crystal & space group & system & method & remark & result & measured \\
\hline
Ir$_6$AgRh & P4/mmm & - & HSE06 & - & bulk modulus 327 GPa & - \\
Pd$_9$ScMg$_2$ & R$\bar{3}$m & external pressure of 4 GPa & r²SCAN & - & density of states within about 0.4 eV of the Fermi level 0.596 states/eV per atom & - \\
Al$_4$CuPtCaSr & P1 & - & PET-OMAD-S (machine-learned potential) & - & shear modulus (Hill average) 38.06 GPa; Young's modulus (Hill average) 93.00 GPa; highest zone-centre vibration of the computed cell 340.5 cm⁻¹; energy relative to the Amm2 order 3.412 meV/atom; Poisson's ratio (Hill average) 0.222; longitudinal speed of sound in a polycrystal 4.591 km/s & - \\
ZnPbS$_2$ & P4/mmm & - & r²SCAN & - & volume 22 Å³/atom & - \\
Sc2Mo2BC2 & P1 & - & vdW-DF-cx & doubtful: it includes the strain energy of another functional's geometry & energy of formation -0.4 eV/atom & - \\
EuS$_2$ & P2$_1$/c & - & PET-OMat-S (machine-learned potential) & - & energy of formation -1.4 eV/atom & - \\
C$_{20}$H$_{18}$F$_2$N$_2$O$_4$ & P$\bar{1}$ & - & PET-OMat-S+D3(BJ) (machine-learned potential) & - & lowest optical phonon at the zone centre (negative if imaginary) 33.50 cm⁻¹ & - \\
LaInCu2Te4 & P2/m & - & r²SCAN & - & volume 30 Å³/atom & - \\
Fe$_2$Se$_3$O$_{12}$ & P2$_1$/c & - & r²SCAN & not the ground state; without LO-TO splitting & top optical phonon 978 cm-1 & - \\
TiAsS$_4$ & P2/m & - & HSE06+D3(BJ) & doubtful: it includes the strain energy of another functional's geometry & energy of formation -0.8 eV/atom & - \\
zinc aluminum selenide (ZnAl$_2$Se$_4$) & R$\bar{3}$m & +3% biaxial (0001) strain at constant perpendicular cell length & r2SCAN+D3(BJ) & - & calculated smallest direct gap 1.540 eV & unstrained ZnAl2Se4 (I-4): band gap = 3.52 eV (13 K, optical energy gap) \\
ZnPd$_3$Mg$_4$ & R$\bar{3}$m & - & PET-OMat-S (machine-learned potential) & - & shear modulus (Hill average) 26.29 GPa; Young's modulus (Hill average) 71.18 GPa; elastic constant C11 137.8 GPa; elastic constant C12 61.64 GPa; elastic constant C13 44.70 GPa; elastic constant C33 152.5 GPa & - \\
Zr4O2SbS & P-6m2 & - & TM & - & density of states within about 0.2 eV of the Fermi level 0.524 states/eV per atom & - \\
Pt$_4$FeMn$_3$ & P4/mmm & - & LDA & not the ground state; doubtful: the cell isn't fully relaxed & volume 13 Å³/atom & - \\
SnZn$_2$GeN$_4$ & Pmn2$_1$ & +0.75% isotropic strain within the (010) plane & HSE06 & - & calculated smallest direct gap 1.954 eV; energy relative to the unstrained cell 1.368 meV/atom; mean in-plane stress, positive in tension 2.513 GPa & - \\
Hg$_2$KF$_5$ & Immm & - & PBEsol & - & calculated smallest direct gap 1.786 eV & - \\
C$_2$ClNO & P$\bar{1}$ & - & r2SCAN50 & - & calculated smallest direct gap 8.131 eV & - \\
beta-lithium nitride & - & [11$\bar{2}$0], [1$\bar{1}$00] shear strain component = +4.5% & PBEsol & - & hole mass (harmonic mean over directions) 1.040 m_e; energy relative to the unstrained cell 2.164 meV/atom; shear stress 1.815 GPa & - \\
sodium hexafluoroiridate(IV) (Na$_2$IrF$_6$) & P$\bar{3}$1m & external pressure of 15 GPa & rev-vdW-DF2 & - & density of states within about 0.2 eV of the Fermi level 0.764 states/eV per atom; spin polarisation near the Fermi level -96.49 %; largest spin moment on one atom 0.690 μB & - \\
ordered Cd$_{0.4}$Hg$_{0.6}$Te & I$\bar{4}$m2 & - & TASK & - & calculated band gap 0.5 eV & - \\
MgAu4In2 & I4/mmm & - & PET-MAD-S 1.6 (machine-learned potential) & - & lowest optical phonon at the zone centre (negative if imaginary) -97.42 cm⁻¹ & - \\
Y2AuPt3 & P4mm & - & SevenNet-0 (machine-learned potential) & - & lowest optical phonon at the zone centre (negative if imaginary) 35.03 cm⁻¹ & - \\
Bi$_4$CaSrO$_8$ & Cm & - & r2SCAN+D3(BJ) & - & onset of strong absorption (10 per μm) 3.466 eV; reflectance at 589 nm 16.36 %; refractive index at 589 nm 2.358; extinction coefficient at 589 nm 0.000; refractive index at 193 nm 1.985; extinction coefficient at 193 nm 1.241 & - \\
CoSb2-type iridium pernitride & - & -2.25% isotropic strain within the (100) plane & HSEsol & - & calculated smallest direct gap 1.800 eV & - \\